DFT results

Crystal	Space group	Case	Method	Remark	Result	measured
Cd3ZnSe4	Pmc21	-	PET-OMAD-S+D3(BJ) (machine-learned potential)	-	energy of formation -0.5 eV per atom	-
Cd$_4$HfSnO$_8$ (cadmium hafnium tin oxide)	P2/m	P = 7.5 GPa	r²SCAN	-	theoretical band gap 1.7 eV	-
zinc silicon nitride	P-6m2	-	PBE+D3(BJ)	-	energy of formation 0.3 eV per atom	-
rhenium ditelluride	P6$_3$/mmc	-	LDA	doubtful: it includes the strain energy of another functional's geometry	energy of formation 0.3 eV per atom	-
HfTiO4	Pc	-1.6% biaxial strain in the (001) plane	PBEsol	-	lowest optical phonon at the zone centre (negative if imaginary) 127.1 cm⁻¹	-
InAlSb$_2$ (indium aluminum antimonide)	R3m	at the lattice parameters of GaAlSb$_2$	PBEsol	-	mean distance to the nearest neighbour 2.624 Å; mean distance from the In site to its 4 nearest neighbours 2.710 Å	-
KYZr$_2$O$_6$ (potassium yttrium zirconium oxide)	P4/mmm	-	PBEsol	-	energy of formation -3.2 eV per atom	-
lithium disilicate	Ccc2	-	SevenNet-0+D3(BJ) (machine-learned potential)	-	energy of formation -2.7 eV per atom	formation enthalpy -2.903 eV/atom (298 K, crystalline, from the elements)
rutile TiO2	P42/mnm	-	r²SCAN	doubtful: it includes the strain energy of another functional's geometry	energy of formation -3.3 eV per atom	formation enthalpy -945 kJ/mol (rutile, 298.15 K)
Pt$_4$S$_2$SeTe$_5$	P3m1	-	r²SCAN	-	density of states within about 0.4 eV of the Fermi level 0.473 states/eV per atom	-
rock-salt lithium iodide	-	-	r²SCAN	-	hole mass (harmonic mean over directions) 0.825 m_e; melting point 553.7 K	melting point 469 °C (cubic)
CaPbTi$_2$O$_6$ (calcium lead titanium oxide)	P4mm	P = 5 GPa	PBE	-	change in volume -10.27 %	-
iron antimonate	F222	ε$_{biax}$ = +1.6% in the (100) plane	CHGNet 0.3.0 (machine-learned potential)	-	volume 13 Å³ per atom	-
Cd$_2$SSe	Cm	-	HSEsol	-	theoretical band gap 1.6 eV	-
wurtzite cadmium telluride	P6$_3$mc	-	PBE	without LO-TO splitting	top optical phonon 135 cm⁻¹	CdTe (F-43m): highest zone-centre phonon 141 cm⁻¹ (Raman scattering)
La$_3$Mo$_2$N$_3$O$_4$	I-4m2	-	r²SCAN	-	volume 14 Å³ per atom	-
SnSi4C5	R3m	-	GFN1-xTB (tight binding)	-	theoretical band gap 2.1 eV	-
NaBeAs (sodium beryllium arsenide)	F-43m	-	AM05	-	mean electron mass 0.36 electron masses	-
Ge8S2Se5Te	Pm	-1% uniaxial strain along [100]	LDA	-	mean electron mass 0.27 electron masses	-
NaAgO (sodium silver oxide)	I4/mmm	input structure in space group I4/mmm	PBEsol	-	volume 17 Å³ per atom	volume 17.43 Å³/atom (diffraction)
Ta-Zr-W compound TaZrW$_2$	P2/m	-	PBEsol	-	mean distance from the Zr site to its 8 nearest neighbours 2.826 Å	-
8H-silicon carbide	-	ε_[1-100] = -1%, uniaxial	HSE06@PBE	-	theoretical band gap 2.6 eV	unstrained SiC (8H, P63mc): band gap 2.86 eV (indirect, exciton gap)
Ba2TiPbO6	Amm2	-	PBE	doubtful: it includes the strain energy of another functional's geometry	energy of formation -2.3 eV per atom	-
CsCl-type mercury telluride	-	-	WC	-	density of states within about 0.2 eV of the Fermi level 0.787 states/eV per atom; mean Fermi velocity 7.481 10⁵ m/s	-